DFT results

formula & space group & theory & atomic volume [A^3/atom] & experiment \\
\hline
zirconium molybdenum oxide Zr$_{7}$MoO$_{16}$ & P1, No. 1 & DFT-r2SCAN & 11.3 & - \\
tetragonal ErB₂C₂ & P4/mbm & DFT-r2SCAN & 9.9 & volume = 9.97 Å³/atom (diffraction) \\
full-Heusler Fe$_{2}$TiSi & - & r²SCAN+rVV10 & 11.2 & - \\
Mn6AlSi & C2/m & DFT-r2SCAN & 13.2 & - \\
calcium-ferrite-type CaGa$_{2}$O$_{4}$ & - & DFT-r2SCAN & 10.3 & CaGa2O4 (P21/c): volume = 13.29 Å³/atom (diffraction) \\
aluminum tin oxide Al$_{2}$SnO$_{5}$ & C2/c, No. 15 & r²SCAN+rVV10 & 11.0 & - \\
terbium copper arsenide TbCuAs$_{2}$ & P4/nmm, No. 129 & DFT-r2SCAN & 18.7 & volume = 18.83 Å³/atom (293 K, diffraction) \\
Ba2Zn & I4/mmm & optB86b-vdW & 41.0 & - \\
calcium cobalt bromide Ca$_{2}$Co$_{2}$Br & P6$_{3}$/mmc, No. 194 & DFT-r2SCAN & 22.2 & - \\
uranium hafnium nitride UHf$_{4}$N$_{6}$ & Cmcm, No. 63 & DFT-r2SCAN & 12.4 & - \\
AlGeTe & R-3m, No. 166 & r²SCAN+rVV10 & 28.1 & - \\
Ca$_{2}$Cu$_{2}$Zn$_{15}$ intermetallic & R-3m, No. 166 & DFT-PBEsol & 15.2 & - \\
Ta2AlC MAX phase & P63/mmc & DFT-r2SCAN & 14.3 & - \\
Tb2PbTe & I41/amd & DFT-r2SCAN & 30.5 & - \\
LiBi intermetallic & P4/mmm, No. 123 & r²SCAN+rVV10 & 23.5 & - \\
hafnium zirconium nitride Hf$_{12}$ZrN$_{7}$ & R-3, No. 148 & DFT-r2SCAN & 15.1 & - \\
Ag8In2Sn & C2/m & DFT-r2SCAN & 18.7 & - \\
CsCl-type OsAl & - & r²SCAN-L & 13.6 & - \\
zinc indium aluminum oxide ZnInAlO$_{4}$ & Cmcm, No. 63 & DFT-r2SCAN & 11.5 & - \\
titanium tantalum sulfide TiTa$_{4}$S$_{10}$ & C2/m, No. 12 & DFT-r2SCAN & 20.4 & - \\
Ag2InBSe4 & I-4 & r²SCAN+rVV10 & 23.1 & - \\
Sr$_{3}$Se$_{2}$O$_{9}$ & P6$_{3}$/mmc, No. 194 & DFT-r2SCAN & 12.5 & - \\
TiWNi$_{6}$ intermetallic & Pmm2, No. 25 & DFT-r2SCAN & 11.5 & - \\
Mg7WBe8Si16P32 & I-4 & DFT-r2SCAN & 18.7 & - \\